DFT results

Formula  Space group  Case  Functional  Remark  Result  experiment
HfTiZr2Se8  I-42m  -  MACE-MPA-0 (machine-learned potential)  without LO-TO splitting  highest optical phonon frequency at Γ 239 cm-1  -
EuZnS$_{2}$  R-3m  -  DFT (PBE)  -  volume per atom 20.9 Å³ per atom  -
CdZn$_{2}$O$_{3}$  P6$_{3}$mc  +2.4% strain along the [0001] axis, no transverse cell relaxation  DFT (PBEsol)  without LO-TO splitting  highest optical phonon frequency at Γ 540 cm-1  -
wurtzite InN  P63mc  -  DFT (PBE)  -  shear modulus (VRH average) 52.02 GPa; VRH-averaged elastic modulus E 136.4 GPa; elastic stiffness c11 196.6 GPa; elastic stiffness c12 92.20 GPa; elastic stiffness c13 75.08 GPa; elastic stiffness c33 204.5 GPa  C12 104 GPa (298 K); InN (P63mc): C11 225 GPa (film, grazing-incidence inelastic x-ray scattering), C13 108 GPa (film, grazing-incidence inelastic x-ray scattering), C33 265 GPa (film, grazing-incidence inelastic x-ray scattering)
PdNiGeSi  Pm  at 9 GPa  WC  -  calculated bandgap energy 0.00 eV  -
WMoSe$_{4}$  -  two-dimensional crystal  HSE03  -  calculated lowest direct bandgap 1.920 eV  -
AuAg  P4/mmm  -  CHGNet 0.3.0 (machine-learned potential)  -  bulk modulus B$_{0}$ 98 GPa  -
GaAlN$_{2}$  R-3m  -  DFT-LDA  -  elastic stiffness c33 617.4 GPa; elastic stiffness c44 157.5 GPa; ν (Hill average) 0.203; polycrystalline longitudinal sound velocity 9.235 km s⁻¹; shear sound speed (polycrystalline) 5.635 km s⁻¹; Debye temperature from elastic wave velocities 901.9 K  -
RbAuSe  Cmcm  -  DFT (PBEsol)  -  maximum first-shell bond length around selenium 2.423 Å  -
SrNi$_{2}$S$_{3}$O$_{9}$  P2$_{1}$  -  r2SCAN meta-GGA  -  maximum spin magnetic moment on a single atom 1.710 μB  -
gray antimony (Sb)  -  at a pressure of 1.5 GPa  DFT (PBEsol)  without LO-TO splitting  highest optical phonon frequency at Γ 136 cm-1  Sb (R-3m): highest zone-centre phonon 150 cm⁻¹ (at room temperature, by Raman spectroscopy, on crystalline antimony of 99.999% purity)
Pb$_{2}$AlNbO$_{6}$  Pmm2  under biaxial strain of +0.75% in the (001) plane  HSE06@PBE  -  calculated bandgap energy 2.58 eV  -
Mn$_{2}$SSe  P4mm  +1.5% biaxial (001) strain at constant perpendicular cell length  rVV10  -  average nearest-neighbor distance 2.404 Å; shortest Se–X distance (X in the first shell) 2.502 Å; maximum first-shell bond length around selenium 2.502 Å  -
La4ZrSi2O12  R-3  -2.4% biaxial strain in the (0001) plane  SevenNet-l3i5+D3(BJ) (machine-learned potential)  -  total energy per atom referenced to zero strain 13.07 meV/atom; mean biaxial stress (tension positive) -7.450 GPa  -
AlN  -  +1.6% axial strain in the [0001] direction  PBEsol+D3  -  volume per atom 10.5 Å³ per atom  unstrained AlN (P63mc): volume 10.43 Å³/atom (diffraction)
Pb$_{2}$ZrTiO$_{6}$  Pmm2  -  DFT-LDA  -  softest optical mode frequency at q = 0 (negative if unstable) 13.03 cm-1  -
ZrTiN$_{2}$  C2/m  -3% axial strain in the [001] direction  r2SCAN meta-GGA  -  lattice parameter a 13.71 Å; lattice parameter b 3.167 Å; c 6.068 Å; density ρ 6.484 g/cm3; average nearest-neighbor distance 2.162 Å; shortest Ti–X distance (X in the first shell) 2.119 Å  -
KSrHfBiO$_{6}$  F-43m  -  DFT (PBEsol)  -  calculated bandgap energy 1.24 eV  -
HfTiSi$_{2}$  Cmmm  -  MACE-MPA-0 (machine-learned potential)  -  volume per atom 16.2 Å³ per atom  -
TaNbTe4  P-3m1  -  PBE+D3(BJ)  -  calculated bandgap energy 0.00 eV  -
Te  P3$_{2}$21  -  HSE06@PBE  -  calculated bandgap energy 1.22 eV  Te (trigonal): band gap 0.33 eV (thermal gap)
InAl2P3  P3m1  -  HSE06 hybrid DFT  -  calculated lowest direct bandgap 2.962 eV  -
Na$_{3}$ClI$_{2}$  P-3m1  under biaxial strain of +3% in the (0001) plane  DFT (PBE)  -  softest optical mode frequency at q = 0 (negative if unstable) 42.62 cm-1; mean clamped-ion dielectric constant 3.064  -
Pb$_{3}$HgTaP$_{4}$  P-43m  at a pressure of 8 GPa  MACE-MPA-0 (machine-learned potential)  -  volume per atom 25.3 Å³ per atom  -
SnPbSi  P3m1  -  DFT (PBE)  -  volume per atom 32.8 Å³ per atom  -
Rh2O3(III)-type In$_{2}$O$_{3}$  -  +1.5% shear, axes [100] and [001]  DFT (PBEsol)  doubtful  m$_{h}$* (harmonic average over directions) 2.353 m_e  -
CdMnTe2  Cm  +1.5% uniaxial strain along [100]  SevenNet-l3i5 (machine-learned potential)  -  total energy per atom referenced to zero strain 0.729 meV/atom; uniaxial tensile stress (negative in compression) 0.466 GPa  -
GaTe  -  two-dimensional crystal, +1.5% in-plane biaxial strain  DFT (PBEsol)  -  E$_{vac}$ − E$_{VBM}$ 5.30 eV  -
SrBaZr2O6  P4/mmm  -  SevenNet-0 (machine-learned potential)  -  volume per atom 15.1 Å³ per atom  -
PbSi$_{2}$CGe$_{2}$  P3m1  -  revPBE  -  ΔE$_{f}$ 0.39 eV/atom  -
Sc$_{3}$HfRu$_{8}$  R3m  -  PET-OMat-S (machine-learned potential)  -  bulk modulus B$_{0}$ 200 GPa  -
NbAlN$_{2}$  P-3m1  +2.4% biaxial (0001) strain at constant perpendicular cell length  DFT (PBE)  -  density of states N(E) averaged over approximately E$_{F}$ ± 0.2 eV 0.293 states/eV per atom; Fermi velocity averaged over the Fermi surface 4.268 10⁵ m/s; total energy per atom referenced to zero strain 21.62 meV/atom; mean biaxial stress (tension positive) 13.86 GPa  -